formula, symmetry, system, experimental value, functional, remark, result
MnCuSbO4, Imma, -, -, "a learned potential, on a structure that the potential relaxed and DFT didn't", -, "volume by a learned potential, on a structure that it relaxed and DFT didn't 12.30 Å³ per atom; formation energy by a learned potential, on a structure that it relaxed and DFT didn't -1.480 eV per atom; energy above rivals by a learned potential, on a structure that it relaxed and DFT didn't 121 meV per atom"
VTi2Sr3N6, P4/nmm, "double counting: following, bands: r2scan, kelvin: 600", -, r2SCAN+DMFT at 600 K, -, "magnetic ions' share of the states at the poorer edge of the gap by DMFT, taken as 0 if there is no gap or a wide band sets it 0.00 %"
GaNi2Ta3, P2/m, -, -, DFT (r2SCAN), the magnetic order is undecided, largest atomic moment 0.29 μB; magnetisation 0.03 T; size of the spin polarisation at Fermi level 1 %
ScAg2Cl7, P-1, -, -, r2SCAN+rVV10, -, volume 24 Å³ per atom
strontium sulfate, I4_1/a, -, "SrSO4 (celestite, Pnma): formation enthalpy -345.3 kcal/mol (298 K)", DFT (r2SCAN), -, formation energy -2.4 eV per atom
HfInAuF6, Cmme, -, -, DFT (r2SCAN), -, calculated band gap 2.5 eV
millerite (NiS), R3m, -, -, DFT (r2SCAN), -, shear modulus 65 GPa; Young's modulus 150 GPa
VTeF, Cmc2_1, -, -, r2SCAN+rVV10, -, largest atomic moment 2.51 μB; magnetisation 0.16 T; size of the spin polarisation at Fermi level 67 %; lead of parallel spins over the best other order -18 meV per magnetic atom
PTO, Pbcm, -, PbTiO3 (P4mm): volume 12.63 Å³/atom (diffraction), DFT (r2SCAN), -, volume 17 Å³ per atom
GaAg3SiO5, P-1, -, -, DFT (r2SCAN), -, density 6.23 g/cm³; energy above competing phases 42 meV/atom; cohesive energy 4.51 eV/atom
MoCu3O3, C2/m, spin polarization neglected, -, DFT (r2SCAN), -, volume 13 Å³ per atom
Cr2NiGeO6, Pnma, -, -, r2SCAN+U, -, net magnetic moment 0.0 μB per atom
BiCa2SrN3, P4mm, -, -, DFT (r2SCAN), -, largest atomic moment 0.26 μB; magnetisation 0.00 T; size of the spin polarisation at Fermi level 0.00 %; lead of parallel spins over the best other order -14 meV per magnetic atom
NiBF6, P-1, -, -, r2SCAN+U, -, volume 12 Å³ per atom
Hg2PbF6, Cmce, (131) surface plane, -, DFT (r2SCAN), -, surface energy 0.2 J/m²
Ni4ScP2, Cmmm, "(010) surface plane, spin polarization neglected", -, DFT (r2SCAN), -, surface energy 1.3 J/m²
AlSbSiO6, P321, -, -, r2SCAN+rVV10, -, net magnetic moment 0.0 μB per atom
TiAlN, P-3m1, -, -, DFT (r2SCAN), -, formation energy -1.1 eV per atom
CaPbO3, R3c, -, -, DFT (r2SCAN), -, formation energy -1.9 eV per atom
IrRuO5, P2_1, -, -, r2SCAN+rVV10, -, density 7.96 g/cm³; energy above competing phases 81 meV/atom; cohesive energy 4.97 eV/atom; states at Fermi level 0.37 per eV per atom
Tc2WSi, Fm-3m, -, -, DFT (r2SCAN), -, bulk modulus 304 GPa
HfInAuO5, P42_12, -, -, r2SCAN+rVV10, -, volume 11 Å³ per atom
CaZrSe3, P21/m, -, -, DFT (r2SCAN), -, density 4.42 g/cm³; energy above competing phases 28 meV/atom; cohesive energy 4.92 eV/atom
WFe2O6, Pbcn, -, -, r2SCAN+U, -, density 6.69 g/cm³